We ran DFT (PBEsol) on Ag2FeCuAs2O8 (P-4) and found that its magnetization M is 0.36 μB per atom.
Measurements on Mn3Si (Fm-3m) at ambient pressure find a volume of 11.71 Å³/atom (diffraction). We ran SevenNet-0 (machine-learned potential) on cubic Mn3Si (Pm-3n, no. 223) (at 8 GPa) and found that its V/N is 10.7 A^3/atom.
When tetragonal K3Au2Br5 (I4/mmm, no. 139) is calculated with rSCAN (remark: doubtful: it includes the strain energy of another functional's geometry), the formation energy per atom is -1.11 eV atom⁻¹.
When TaPt2Se4STe (Cm) is calculated with HLE17, the electronic DOS in a window of about ±0.2 eV centered on the Fermi energy is 0.452 states/eV per atom.
When tetragonal La2HfRh4Ge3 (P-4m2, no. 115) (under biaxial strain of +2% in the (100) plane) is calculated with MACE-MPA-0 (machine-learned potential), the E_strained − E_unstrained is 6.989 meV atom⁻¹ and the average in-plane stress (tensile positive) is 2.746 GPa.
When trigonal V4MoSi3C8 (P3m1, no. 156) is calculated with DFT (PBEsol), the V/N is 11.1 A^3/atom.
We ran r2SCAN meta-GGA on tetragonal Nb2Rh2TlSb (I-42d, no. 122) and found that its calculated direct band gap is 0.557 eV.
We ran r2SCAN meta-GGA on tetragonal Cr2Mn3Al (P4/mmm, no. 123) and found that its V/N is 11.2 A^3/atom.
We ran MACE-MPA-0 (machine-learned potential) on Rb2ReCl6 (Fm-3m) and found that its V/N is 30.5 A^3/atom.
When hexagonal BaRh3Sn2 (P6/mmm, no. 191) (under biaxial strain of -2% in the (11-20) plane) is calculated with DFT-LDA (remark: doubtful), the electronic DOS in a window of about ±0.2 eV centered on the Fermi energy is 0.340 states/eV per atom.
When tetragonal Fe5Mn3 (I4/mmm, no. 139) is calculated with BLYP (remark: doubtful: it includes the strain energy of another functional's geometry), the formation energy per atom is 0.09 eV atom⁻¹.
When tetragonal Sc5Co4Ge (P4/mmm, no. 123) (using the Sc5Co4Sn cell parameters) is calculated with HSE03 (remark: doubtful: it relaxed to a cell whose proportions differ from the given one's by over 8%), the electronic DOS in a window of about ±0.2 eV centered on the Fermi energy is 0.362 states/eV per atom.
We ran PBEsol+SOC on cubic SrCdYTaO6 (F-43m, no. 216) and found that its calculated direct band gap is 2.290 eV.
When orthorhombic Cr3Au5 (Cmmm, no. 65) (at 2 GPa) is calculated with DFT (PBEsol) (remark: not the ground state), the longest Cr bond length in the first coordination shell is 3.115 Å and the volumetric strain is -1.412 %.
When cubic FeGa (Pm-3m, no. 221) is calculated with DFT-LDA, the formation energy per atom is -0.14 eV atom⁻¹.
We ran r²SCAN+D3(BJ) on AgNCO (Cmcm) (at 6 GPa) and found that its calculated direct band gap is 2.202 eV.